DFT results

LiCoAs (P4/nmm), (001) surface, 6.1 Å film
functional: DFT (PBEsol)
WF: 3.0 eV

theophrastite (H2NiO2)
functional: DFT-LDA
max. atomic spin moment m_s: 1.573 μB
experiment: ordered moment 2 μB (beta, brucite type, powder, for Ni, neutron diffraction)

Au3K3Sb2 (R-3m), germanium replacing antimony (Ge_Sb), 1 out of 8
functional: DFT (PBE)
lattice parameter a: 6.396 angstrom
cell length c: 21.63 angstrom
doped-site bond distance d_avg, averaged over the 3 nearest neighbours: 2.490 angstrom
ΔV_atom/V_atom: -0.266 %

ordered TaAs0.5P0.5 (Imm2), (010) slab, d_slab = 6.8 Å
functional: DFT (PBE)
WF: 4.7 eV

PbSn4Te5 (I4/mmm), (110) slab, d_slab = 9.7 Å
functional: DFT (PBE)
calculated energy gap: 0.4 eV

Sn2GeCSi8 (Cm)
functional: DFT (r2SCAN)
volume: 22 Å³/atom

Ni3Al4 (C2/m), (001) surface, 13.6 Å film
functional: DFT (PBEsol)
density of states within about 0.2 eV of the Fermi energy: 0.505 states/eV per atom

Cd6Mg5HgS6Te6 (P31m)
functional: hybrid DFT (HSE06)
remark: doubtful: it includes the strain energy of another functional's geometry
excess enthalpy over a mechanical mixture of P3m1 CdHgSTe and P3m1 CdMgSTe: 13.52 meV per atom

chalcopyrite-type GeP2Zn, tin replacing phosphorus (Sn_P), 1 out of 16
functional: revPBE
remark: doubtful: it includes the strain energy of another functional's geometry
substitutional energy: 1.6 eV

InS, freestanding sheet
functional: optB86b-vdW
calculated largest gap near E_F: 1.738 eV
calculated ε(lowest unoccupied) − ε(highest occupied): 1.738 eV

elpasolite Cl6Cs2LiY, thallium replacing cesium (Tl_Cs), 1 out of 8
functional: DFT (r2SCAN)
lattice parameter a: 10.46 angstrom
doped-site bond distance d_avg, averaged over the 12 nearest neighbours: 3.660 angstrom
ΔV_atom/V_atom: -0.824 %

ordered Sc0.5In0.5N (Cmmm), (010) slab, d_slab = 11.5 Å
functional: DFT (PBE)
ionisation energy: 3.8 eV